PET-OMat-S (machine-learned potential) run on Ru4CoNi3 [Imm2], under an applied pressure of 5 GPa finished: volume = 12 Å³/atom
MACE-MPA-0 (machine-learned potential) run on CaH4O2Br2 [C2/m] finished: volume = 19 Å³/atom
MACE-MPA-0 (machine-learned potential) run on PtNi2In4 [R-3m] finished: volume = 20 Å³/atom
SevenNet-l3i5 (machine-learned potential) run on PbCd2SnS4 [Pmmm] finished: volume = 23 Å³/atom
DFT (r2SCAN) run on Pb2S3 [P2_1/c], under an applied pressure of 1 GPa finished: volume = 25 Å³/atom
DFT (r2SCAN) run on Ga5AlN3As3 [P3m1], (0001) biaxial strain, ε = +2.4% finished: volume = 17 Å³/atom
r2SCAN+D3(BJ) run on hcp argon [P6_3/mmc], under an applied pressure of 2 GPa finished: volume = 29 Å³/atom
r2SCAN+rVV10 run on W7O6F30 [R-3] finished: volume = 13 Å³/atom
DFT (r2SCAN) run on MgPb4SSe4 [I4/m], under an applied pressure of 1.5 GPa finished: volume = 27 Å³/atom
hybrid DFT (HSE06) run on CsCN5O2 [Cc] finished: volume = 18 Å³/atom
PET-OMAD-S (machine-learned potential) run on Ti3CoPt2Si3 [P3m1], (0001) biaxial strain, ε = +1% finished: volume = 16 Å³/atom
DFT (PBEsol) run on Al5Ga3N8 [C222], +1.5% strain applied along the [100] axis finished: volume = 9 Å³/atom
DFT (r2SCAN) run on PtTi4Al5 [P4/m], +2.4% uniaxial strain along [001] finished: volume = 16 Å³/atom
DFT (r2SCAN) run on CoNiAl2 [P2_1/m] finished: volume = 12 Å³/atom
DFT (r2SCAN) run on TaRuAgO6 [P312] finished: volume = 12 Å³/atom
r2SCAN+D3(BJ) run on C10H6S2 [P-1] finished: volume = 11 Å³/atom [measured: volume 11.80 Å³/atom (298 K, diffraction)]
DFT (r2SCAN) run on Au2HgSiS3Se [Cm] finished: volume = 24 Å³/atom
MACE-MPA-0 (machine-learned potential) run on Cu4NiSn [C2] finished: volume = 13 Å³/atom
SevenNet-l3i5 (machine-learned potential) run on Ti3MoZn2 [Cmmm] finished: volume = 16 Å³/atom
PET-OMAD-S (machine-learned potential) run on La4AgZn2Al [C2/m], R-3m configuration finished: volume = 26 Å³/atom
DFT (PBEsol) run on Ca2MgHgBi4 [I-4m2] finished: volume = 28 Å³/atom
PET-OMat-S (machine-learned potential) run on IrAl8 [I4/mmm], under an applied pressure of 20 GPa finished: volume = 14 Å³/atom
DFT (PBEsol) run on potassium tantalum oxide [Cmmm] finished: volume = 13 Å³/atom [measured: KTaO3 (Pm-3m): volume 12.69 Å³/atom (298 K, diffraction)]
r2SCAN+D3(BJ) run on ZrSnS2Se2 [P-3m1] finished: volume = 24 Å³/atom
DFT (PBEsol) run on Sr2CaBi2 [Cmc21] finished: volume = 37 Å³/atom
DFT (PBEsol) run on ZnCu2Al2Se6 [P1] finished: volume = 22 Å³/atom
DFT (r2SCAN) run on ScCo2Ga4 [R-3m] finished: volume = 14 Å³/atom
DFT (PBEsol) run on Sr2CaMgCu4P4 [C2/m] finished: volume = 18 Å³/atom
DFT (r2SCAN) run on Sc3Hf2N4 [R-3m], +0.5% strain applied along the [0001] axis finished: volume = 13 Å³/atom
DFT (PBEsol) run on Au5Cu3 [I4mm], under an applied pressure of 8 GPa finished: volume = 14 Å³/atom
DFT (PBEsol) run on In7N3Sb2As2 [P1], at 0.5 GPa finished: volume = 23 Å³/atom
MACE-MPA-0 (machine-learned potential) run on AlH3 [R-3c] finished: volume = 9 Å³/atom [measured: AlH3 (Pnnm): volume 9.52 Å³/atom (293 K, diffraction)]